Computed values

When Cu (Fm-3m) is measured, the volume is 11.83 Å³/atom (diffraction). Calculations on hcp Cu with r²SCAN yield a volume of 11.5 Å³ per atom.
Experimentally, unstrained PdSe2O5 (C2/c) has a volume of 14.49 Å³/atom (193 K, diffraction). Calculations on PdSe2O5 [C2/c, No. 15] (under biaxial strain of -3% in the (010) plane) with rev-vdW-DF2 yield a volume of 13.9 Å³ per atom.
With r2SCAN+rVV10, we obtain for Pb2ZrTiO6 [P4mm] (P4mm order with 67% unlike pairs) a volume of 13.6 Å³ per atom.
Calculations on zinc blende Si0.5Ge0.5 [F-43m, No. 216] (under uniaxial strain of -1% in the [111] direction) with LDA yield a volume of 20.4 Å³ per atom.
As measured, Ta2O5 (Pmmm) at ambient pressure has a volume of 12.73 Å³/atom (diffraction). Calculations on Ta2O5 [I4/mmm, No. 139] (under 10 GPa pressure) with PET-OMAD-S+D3(BJ) (machine-learned potential) yield a volume of 17.4 Å³ per atom.
Calculations on GaAlN2 [P4/mmm] (+1.6% biaxial strain in the (001) plane) with SCAN yield a volume of 9.1 Å³ per atom.
Calculations on NiPd [R-3m] with LDA yield a volume of 12.4 Å³ per atom.
With MACE-MPA-0 (machine-learned potential), we obtain for ordered Cd0.75Zn0.25S0.5Se0.5 [P3m1, No. 156] a volume of 26.6 Å³ per atom.
Calculations on Ti3MoSi4 [Pmmm, No. 47] (under biaxial strain of -2.25% in the (010) plane) with PBEsol yield a volume of 13.9 Å³ per atom.
With PET-MAD-S 1.6 (machine-learned potential), we obtain for ordered Zr0.5Ti1.5VN3 [Pmm2, No. 25] (under biaxial strain of -0.8% in the (001) plane) a volume of 9.6 Å³ per atom.
With PET-OMAD-S (machine-learned potential), we obtain for Pb6SeTe5 [C2/m, No. 12] (under biaxial strain of -1.2% in the (100) plane) a volume of 32.3 Å³ per atom.
Calculations on 1T-SnSSe with PET-MAD-S 1.6+D3(BJ) (machine-learned potential) yield a volume of 24.4 Å³ per atom.